Calculations on WGeSi (I4mm, No. 107) with DFT-PBE yield a bulk modulus B of 194 GPa. Calculations on AgNaO (P4/mmm) with DFT-PBEsol yield a bulk modulus B of 63 GPa. With PET-OMat-S+D3(BJ) (machine-learned potential), we obtain for YSc2GaN4 (yttrium scandium gallium nitride) (Cm, No. 8) a bulk modulus B of 176 GPa. Calculations on the Co-Pt-Ni-Al compound CoPt2NiAl4 (Pm, No. 6) with SevenNet-0 (machine-learned potential) yield a bulk modulus B of 121 GPa. Calculations on HSe (P4_12_12, No. 92) with DFT (LDA) yield a bulk modulus B of 21 GPa. Calculations on ordered Zr0.5Hf0.5Cu (Pmma, No. 51) with PET-OMat-S (machine-learned potential) yield a bulk modulus B of 120 GPa. With DFT-PBEsol, we obtain for TiIrSi2 (Pmmm) a bulk modulus B of 204 GPa. With PET-MAD-S 1.6 (machine-learned potential), we obtain for Zn2STe (P3m1) a bulk modulus B of 58 GPa. With DFT-PBEsol, we obtain for cubic perovskite BaPaO3 a bulk modulus B of 122 GPa. With PW91, we obtain for the Al-Ru compound AlRu (Pm-3m, No. 221) (on the lattice of HfRu) a bulk modulus B of 58 GPa. With MACE-MPA-0 (machine-learned potential), we obtain for Hf4CN3 (Pm-3m, No. 221) a bulk modulus B of 303 GPa. With PET-OMat-S (machine-learned potential), we obtain for Hf5TiN6 (hafnium titanium nitride) (P2/m, No. 10) a bulk modulus B of 250 GPa. Calculations on delta2-MoN with DFT (LDA) (remark: doubtful) yield a bulk modulus B of 387 GPa. Measurements on MoN (P63mc) find a bulk modulus of 360 GPa (polycrystal, ultrasonic velocities). With DFT-PBEsol, we obtain for ordered In0.25Ga0.75N (Cm, No. 8) a bulk modulus B of 171 GPa. Calculations on In2AlAs3 (indium aluminum arsenide) (P3m1, No. 156) with PET-OMat-S (machine-learned potential) yield a bulk modulus B of 53 GPa. With SevenNet-l3i5+D3(BJ) (machine-learned potential), we obtain for rock-salt SrSe (Fm-3m, No. 225) a bulk modulus B of 46 GPa. In experiments on SrSe (Fm-3m), the bulk modulus is 43 GPa (rock-salt).